Computed values

PdF3 (R-3)
functional: DFT-r2SCAN
ΔH_f: -1.48 eV per atom
measured: formation enthalpy -482 kJ/mol

NaAgFeF6 (C2)
functional: r2SCAN+U
remark: the magnetic order is undecided
site magnetic moment (max.): 4.02 Bohr magnetons
magnetisation μ_0M: 0.00 T
energy of the lowest non-ferromagnetic order relative to the ferromagnetic state: -0.4 meV per magnetic atom

V6WRe (Pm-3)
functional: DFT-r2SCAN
compression modulus: 232 GPa

Cu3Hg2S2Cl3 (C2/m)
functional: r2SCAN+rVV10
crystal density: 5.99 g/cc
energy relative to the most stable decomposition products: 22 meV per atom
cohesive energy (E_coh): 2.92 eV per atom

Th2Ni3S2 (P21/c)
functional: DFT-r2SCAN
crystal density: 8.91 g/cc
energy relative to the most stable decomposition products: 127 meV per atom
cohesive energy (E_coh): 5.67 eV per atom
electronic DOS g(E_F): 0.49 per eV per atom

La2Au2Bi (P4/mbm)
functional: DFT-PBE
ΔH_f: -0.87 eV per atom

TiNi4Si (Pmn21)
functional: DFT-r2SCAN
volume per atom: 11.2 Å³/atom

Tb2TmNbO7 (Cm)
functional: DFT-PBE
crystal density: 7.73 g/cc